| compound | space group | system | functional | result | measured |
|---|---|---|---|---|---|
| Os2ThSi2 | I4/mmm | - | optB88-vdW | density of states within about 0.2 eV of the Fermi level 0.521 states/eV per atom | - |
| Li2CdSn | P-6m2 | - | SCAN | density of states within about 0.2 eV of the Fermi level 0.451 states/eV per atom; mean Fermi velocity 9.277 10⁵ m/s | - |
| Lu2SbBi | R-3m | - | PBEsol+D3(BJ) | density of states within about 0.2 eV of the Fermi level 0.157 states/eV per atom; mean Fermi velocity 7.530 10⁵ m/s | - |
| SnGaLu | Imma | external pressure of 4.5 GPa | PBE+D3(BJ) | density of states within about 0.2 eV of the Fermi level 0.423 states/eV per atom | - |
| VNbO4 | Cmmm | at 16 GPa | PBE+U | density of states within about 0.2 eV of the Fermi level 0.333 states/eV per atom; spin polarisation near the Fermi level 71.17 %; largest spin moment on one atom 1.590 μB | - |
| ordered Rb0.5K0.5Re2As2 | C2/m | - | DFT-PBE | density of states within about 0.2 eV of the Fermi level 0.488 states/eV per atom | - |
| GaIn2Sb3 | P3m1 | - | DFT (LDA) | density of states within about 0.2 eV of the Fermi level 0.048 states/eV per atom | - |
| MnPd2Sb | Fm-3m | on the lattice of MnCo2Sb | PW91 | density of states within about 0.2 eV of the Fermi level 0.404 states/eV per atom; mean Fermi velocity 5.885 10⁵ m/s; spin polarisation near the Fermi level -12.23 %; largest spin moment on one atom 3.592 μB | - |
| NbHfN2 | P-6m2 | biaxially strained by +1% in the (0001) plane | revPBE | density of states within about 0.2 eV of the Fermi level 0.383 states/eV per atom; mean Fermi velocity 4.397 10⁵ m/s | - |
| MnWB8 | P2/m | - | WC | density of states within about 0.2 eV of the Fermi level 0.147 states/eV per atom; spin polarisation near the Fermi level 15.70 %; largest spin moment on one atom 0.606 μB | - |
| TaScP2Cl2 | P2/m | - | DFT (LDA) | density of states within about 0.2 eV of the Fermi level 0.338 states/eV per atom | - |
| NiPt | P-6m2 | - | DFT-PBEsol | density of states within about 0.2 eV of the Fermi level 1.721 states/eV per atom; spin polarisation near the Fermi level -73.88 %; largest spin moment on one atom 0.777 μB; Drude plasma energy (mean over directions) 6.231 eV; Drude plasma energy (in the basal plane) 6.745 eV; Drude plasma energy (along c) 5.049 eV | Ni0.5Pt0.5 (alloy, Fm-3m): ordered moment = 0.28 μB (for Ni, magnetic diffuse neutron scattering) |